formula	symmetry	method	remark	result	experiment
monoclinic PrVO₄ (praseodymium vanadate)	P2₁/c, monoclinic	HSE	4f levels left out	computed least direct gap 5.19 eV; computed band gap with spin-orbit coupling 5.09 eV	PrVO4 (I41/amd): band gap 3.06 eV (optical absorption)
tetragonal Sr₃Ga₂O₆	I4/mmm, tetragonal	r2SCAN+U	-	computed least direct gap 2.54 eV	-
orthorhombic CsAcHgTe₃	Cmcm, orthorhombic	HSE	-	computed least direct gap 1.83 eV; computed band gap with spin-orbit coupling 1.56 eV	-
triclinic ordered In₀.₅Ga₁.₅O₃	P1̄, triclinic	HSE	-	computed least direct gap 3.78 eV; computed band gap with spin-orbit coupling 3.76 eV; density 6.12 g/cm³; energy above competing phases 12 meV/atom	In0.5Ga1.5O3 (alloy): band gap 4.55 eV (film); In0.5Ga1.5O3 (alloy, monoclinic beta-Ga2O3 type (dominant), C2/m): band gap 4.55 eV (film)
KNaTe	Pnma	HSE06+D3	-	computed least direct gap 3.13 eV; computed band gap with spin-orbit coupling 2.91 eV; density 3.39 g/cm³; energy above competing phases -62 meV/atom	-
AgCuInGaTe4	I-4	HSE	-	computed least direct gap 1.09 eV; density 5.86 g/cm³; energy above competing phases 6 meV/atom	-
Ag2InGaTe4	I-4	HSE	-	computed least direct gap 1.13 eV; computed band gap with spin-orbit coupling 0.90 eV	AgGa0.5In0.5Te2 (alloy, I-42d): band gap 1.16 eV (film, 295 K, optical absorption edge), band gap 1.14 eV (film, optical absorption)
monoclinic Mg₂Ge₃O₈	C2/m, monoclinic	HSE	-	computed least direct gap 5.66 eV; computed band gap with spin-orbit coupling 5.37 eV; density 4.88 g/cm³; energy above competing phases 31 meV/atom	-